Calculated properties

As measured, K3Au3Sb2 (R-3m) has a volume of 29.83 Å³/atom (diffraction). Within HSEsol, rhombohedral K3Au3Sb2 (space group R-3m, rhombohedral) is found to have a V/N of 30 Å³/atom.